At the r²SCAN+D3(BJ) level, the B_Al defect (site 1 of 2) in Al₂In₅Sb₇ (Cm) (1 in 6) shows a substitutional energy of 2.50 eV.

At the HSE06 level, aluminum antimonide (AlSb) (P4₂/mnm) shows a volume per atom of 30.9 Å³/atom. Experimentally, AlSb (F-43m) has a volume of 28.86 Å³/atom (diffraction).

According to r2SCAN, the Sc_Cr⁰ defect in Cr₄WSc (F4̄3m) (24-atom cell, from the pure elements) (remark: doubtful) has an E_form of 1.66 eV.

At the vdW-DF3-opt2 level, the Ni_Cu defect in SnCuCa (P4/nmm) (1 in 8) shows a mean density of states in a window of roughly ±0.4 eV centred on E_F of 0.530 states/eV per atom.

According to rVV10, MoTa₂ZrS₈ (Pmm2) has a mean density of states in a window of roughly ±0.4 eV centred on E_F of 0.484 states/eV per atom, a DOS spin polarization near E_F of 11.22 % and a largest local magnetic moment (spin contribution) of 0.302 Bohr magnetons.

According to PBEsol, Sn₂HfGeO₈ (Cmmm) has a heat of formation of -2.13 eV per atom.

At the r²SCAN+SOC level, In₃Sc₂La(101) surface (P4/mmm) (10.3 Å film) shows a work function φ of 3.46 eV.

According to r2SCAN, a neutral O vacancy (site 3 of 3) in BaCoS2O8 (C2/m) (36-atom cell) has a theoretical maximum bandgap in the neighbourhood of the Fermi energy of 1.464 eV and a theoretical gap between the highest occupied and lowest unoccupied levels of 1.464 eV.

According to HSE06, CoRhIrV (P2/m) has a theoretical E_gap of 0.00 eV.

According to r²SCAN+rVV10, the Hᵢ⁰ defect in FeMnSi₂ (P2₁) (32-atom cell) has a mean density of states in a window of roughly ±0.4 eV centred on E_F of 0.507 states/eV per atom, a DOS spin polarization near E_F of -54.94 %, a total spin moment per cell of 24.01 Bohr magnetons and a largest local magnetic moment (spin contribution) of 2.075 Bohr magnetons.

At the r2SCAN level, the I_Se defect (next to 3 In) in SnIn₄Se₈ (R3m) (1 in 16) shows a lattice constant a of 8.058 Å, a unit-cell edge length c of 19.44 Å, a ⟨d_NN⟩ (dopant site, 3-fold coordination) of 3.045 Å and an atomic volume change ΔΩ/Ω_0 of 2.221 %.

According to PBEsol, the Vac_Ir⁰ defect in IrFeCaP₂ (I4̄m2) (25-atom cell, from the pure elements) has an E_form of 0.99 eV.

According to SevenNet-0 (machine-learned potential), the Ge_As defect in Sc₄AsS₂ (P2₁/m) (1 in 4) has a substitutional energy of 0.45 eV.

According to PBEsol, MnZrGe(010) surface (Pnma) (5.6 Å film) has a net magnetic moment μ of 0.73 μB per atom.

According to HSE06, AlAuS₂(001) surface (C2/c) (14.6 Å film) has a theoretical lowest direct bandgap of 2.594 eV.

At the r²SCAN+rVV10 level, In₄NiCa(110) surface (Cmcm) (12.7 Å film) shows a mean density of states in a window of roughly ±0.2 eV centred on E_F of 0.446 states/eV per atom.

According to MS-PBEl, the Bi_Nb defect in niobium subcarbide (Nb₂C) (P3̄m1) (1 in 18) has a mean density of states in a window of roughly ±0.4 eV centred on E_F of 0.396 states/eV per atom.

According to r2SCAN, AuLaSi(112̄0) surface (P6̄m2) (4.3 Å film) has a mean density of states in a window of roughly ±0.2 eV centred on E_F of 0.662 states/eV per atom.

According to HSE06, the Ca_Pd⁰ defect in Pd₂Ca₃As₄ (C2/m) (36-atom cell, from the pure elements) (remark: doubtful: it includes the strain energy of another functional's geometry) has an E_form of 1.00 eV.

According to PBEsol, Mo₄Nb(010) surface (Fmmm) (9.0 Å film) has a surface energy σ of 2.98 J m⁻².

According to HSE06, the Sn_As⁰ defect in SnGaBa₂As (P1̄) (30-atom cell) has a theoretical gap between the highest occupied and lowest unoccupied levels of 0.099 eV, a total spin moment per cell of 1 Bohr magnetons and a largest local magnetic moment (spin contribution) of 0.191 Bohr magnetons.

According to PBEsol, TiGe2 (Pnma) has a R(589 nm) of 54.87 %, a RI at 589 nm of 4.133, an extinction coefficient k at 589 nm of 3.207, a RI at 193 nm of 1.145 and an extinction coefficient k at 193 nm of 3.077.

According to HSE06, Sn₄InCu₂Au (P3̄m1) has a mean density of states in a window of roughly ±0.4 eV centred on E_F of 0.361 states/eV per atom.

At the PBEsol level, the Vac_C⁰ defect (site 2 of 4) in Ti₅HfC₃ (C2/m) (36-atom cell, from the pure elements) shows an E_form of 2.51 eV.